Calculated properties

DFT-PBEsol gives Hf3ZrCN3 [Pmm2] an a-axis lattice constant of 3.210 Å, a b-axis lattice constant of 4.526 Å and a c lattice constant of 6.429 Å.
DFT-PBEsol gives substitutional Cd on the Al site (Cd_Al) in zinc blende AlAs (on 1 of 16 sublattice sites) an a-axis lattice constant of 5.704 Å, a mean distance between the dopant and its 4 nearest neighbours of 2.586 Å and a change in average atomic volume of 1.031 %.
PBE+D3(BJ) predicts that IrTe2 [P-3m1] has an a-axis lattice constant of 3.939 Å, a c lattice constant of 5.291 Å, a density ρ of 10.45 g/cm^3, a mean NN distance of 2.657 Å and an average layer-to-layer distance of 5.291 Å. When it is measured, a = 3.93, c = 5.393 Å (CdI2 type) and the density is 10.3 g/cm³ (X-ray density).
DFT-PBE predicts that Ge substituting for Si (site 4 of 4) in HfTi3Si4 [Pm] (6.25% Ge) has an a-axis lattice constant of 5.093 Å, a b-axis lattice constant of 3.689 Å, a c lattice constant of 6.664 Å, a mean distance between the dopant and its 9 nearest neighbours of 2.651 Å and a change in average atomic volume of 0.503 %.
DFT-PBEsol predicts that Sn substituting for Ga in InGaZnO4 [R3m] (1 in 4) has an a-axis lattice constant of 3.361 Å, a c lattice constant of 25.96 Å, a mean distance between the dopant and its 5 nearest neighbours of 2.035 Å and a change in average atomic volume of 3.669 %.
DFT-PBE predicts that Ga3PAs2 [Imm2] has an a-axis lattice constant of 4.008 Å, a b-axis lattice constant of 12.01 Å, a c lattice constant of 5.658 Å, a density ρ of 4.754 g/cm^3, a mean NN distance of 2.421 Å and a minimum interatomic distance of 2.389 Å.
DFT-r2SCAN gives Hg3Zn3Se5Te [P3m1] an a-axis lattice constant of 4.209 Å and a c lattice constant of 21.12 Å.
DFT-PBEsol predicts that HfC [I4/mmm] (+1% biaxial strain in the (001) plane) has an a-axis lattice constant of 3.289 Å and a c lattice constant of 4.592 Å.
r²SCAN+D3(BJ) gives MgSnO2 [Cm] an a-axis lattice constant of 11.65 Å, a b-axis lattice constant of 7.947 Å and a c lattice constant of 5.899 Å.
DFT-PBE gives orthorhombic CsPbBr3 [Pnma] an a-axis lattice constant of 10.10 Å, a b-axis lattice constant of 4.651 Å, a c lattice constant of 17.15 Å, a density ρ of 4.783 g/cm^3, a mean NN distance of 3.149 Å and an average distance between Cs and its 9 nearest neighbours of 3.847 Å. When CsPbBr3 (Pnma) is measured, a = 8.261 Å (powder XRD, on the paper's own axes) and the density is 4.86 g/cm³ (orthorhombic).
DFT-r2SCAN gives substitutional Mg on the Al site (Mg_Al) in wurtzite AlN [P6_3mc] (on 1 of 18 sublattice sites) an a-axis lattice constant of 3.125 Å, a c lattice constant of 4.974 Å, a mean distance between the dopant and its 4 nearest neighbours of 2.036 Å and a change in average atomic volume of 1.284 %.
DFT-PBEsol predicts that substitutional Sn on the As site (Sn_As) (site 3 of 3) in ordered AlP0.5As0.5 [Cm] (16.7% Sn doping) has an a-axis lattice constant of 20.80 Å, a b-axis lattice constant of 3.929 Å, a c lattice constant of 6.877 Å, a mean distance between the dopant and its 4 nearest neighbours of 2.599 Å and a change in average atomic volume of 2.195 %.
DFT-r2SCAN predicts that ordered Sn0.5Si0.5O2 [C222_1] has an a-axis lattice constant of 7.209 Å, a b-axis lattice constant of 7.226 Å and a c lattice constant of 7.415 Å.
DFT-PBE predicts that Ga2AlAs3 [P3m1] has an a-axis lattice constant of 4.072 Å, a c lattice constant of 9.962 Å, a density ρ of 4.541 g/cm^3, a mean NN distance of 2.489 Å and a minimum interatomic distance of 2.483 Å.
DFT-PBEsol predicts that B substituting for Si (site 2 of 2) in SnSiGe2 [R3m] (1 in 8) has an a-axis lattice constant of 4.064 Å, a c lattice constant of 40.46 Å, a mean distance between the dopant and its 4 nearest neighbours of 2.198 Å and a change in average atomic volume of -2.740 %.
DFT-r2SCAN predicts that a nanosheet of YCl has an a-axis lattice constant of 3.752 Å and a thickness d from the bottommost to the topmost atom of 6.316 Å.
DFT-PBEsol predicts that N substituting for O (site 1 of 3) in GeTi3O8 [C222] (12.5% N) has an a-axis lattice constant of 5.329 Å, a b-axis lattice constant of 9.587 Å, a c lattice constant of 5.320 Å, a mean distance between the dopant and its 3 nearest neighbours of 1.975 Å and a change in average atomic volume of 1.197 %.
DFT-PBEsol gives ordered Ge0.4Si0.6 [C2/m] an a-axis lattice constant of 12.97 Å, a b-axis lattice constant of 3.920 Å and a c lattice constant of 9.576 Å.
DFT-PBEsol gives GeSb [Fm-3m] an a-axis lattice constant of 5.721 Å, a density ρ of 6.895 g/cm^3, a mean NN distance of 2.861 Å and a minimum interatomic distance of 2.861 Å.
PBE+D3(BJ) predicts that ordered GaTe0.5Se0.5 [R3m] has an a-axis lattice constant of 3.939 Å, a c lattice constant of 24.30 Å, a density ρ of 5.279 g/cm^3, a mean NN distance of 2.517 Å and an average layer-to-layer distance of 8.101 Å.
DFT-PBEsol predicts that substitutional Pt on the Ni site (Pt_Ni) (site 4 of 7) in Fe3Co2Ni7 [Pmm2] (14.3% Pt doping) has an a-axis lattice constant of 3.537 Å, a b-axis lattice constant of 3.545 Å, a c lattice constant of 10.56 Å, a mean distance between the dopant and its 12 nearest neighbours of 2.550 Å and a change in average atomic volume of 4.268 %.
DFT-r2SCAN predicts that substitutional Ga on the Mg site (Ga_Mg) (site 3 of 3) in Mg6ZnO7 [C2/m] (on 1 of 18 sublattice sites) has an a-axis lattice constant of 9.915 Å, a b-axis lattice constant of 2.989 Å, a c lattice constant of 8.979 Å, a mean distance between the dopant and its 6 nearest neighbours of 2.131 Å and a change in average atomic volume of 1.600 %.
DFT-PBEsol predicts that Y2Re2AlSb [Amm2] has an a-axis lattice constant of 5.636 Å, a b-axis lattice constant of 4.185 Å, a c lattice constant of 10.41 Å, a density ρ of 9.452 g/cm^3, a mean NN distance of 2.715 Å and a minimum interatomic distance of 2.453 Å.
DFT-PBE gives substitutional P on the Si site (P_Si) (site 4 of 4) in ordered Sn0.2Si0.8 [C2/m] (on 1 of 24 sublattice sites) an a-axis lattice constant of 7.007 Å, a b-axis lattice constant of 4.025 Å, a c lattice constant of 16.62 Å, a mean distance between the dopant and its 4 nearest neighbours of 2.484 Å and a change in average atomic volume of -0.123 %.
DFT-r2SCAN gives HfSi2C3 [Cmc2_1] an a-axis lattice constant of 9.910 Å, a b-axis lattice constant of 5.706 Å, a c lattice constant of 5.004 Å, a density ρ of 6.355 g/cm^3, a mean NN distance of 1.928 Å and a minimum interatomic distance of 1.866 Å.
DFT-PBEsol predicts that Ba3TaTi2O9 [Cmmm] has an a-axis lattice constant of 5.672 Å, a b-axis lattice constant of 17.01 Å and a c lattice constant of 4.011 Å.
DFT-PBEsol gives N substituting for O (next to 1 Cd and 3 Ga) in Cd2InGa3O8 [R-3m] (1 in 16) an a-axis lattice constant of 6.125 Å, a c lattice constant of 15.64 Å, a mean distance between the dopant and its 4 nearest neighbours of 2.080 Å and a change in average atomic volume of 0.307 %.
DFT-r2SCAN gives Li substituting for Cd in CdO [Fm-3m] (1 in 16) an a-axis lattice constant of 4.698 Å, a mean distance between the dopant and its 6 nearest neighbours of 2.343 Å and a change in average atomic volume of -1.657 %.
DFT-PBEsol gives TaMo2CuAl7 [Cm] an a-axis lattice constant of 9.317 Å, a b-axis lattice constant of 3.696 Å and a c lattice constant of 9.711 Å.
r²SCAN+D3(BJ) gives Sb4Se3Te3 [P1] an a-axis lattice constant of 4.155 Å, a b-axis lattice constant of 7.191 Å and a c lattice constant of 10.39 Å.
DFT-r2SCAN gives CdZn2O3 [R3] an a-axis lattice constant of 5.819 Å and a c lattice constant of 16.28 Å.
DFT (LDA) gives Co2NiSi6 [P-3m1] an a-axis lattice constant of 3.739 Å and a c lattice constant of 9.218 Å.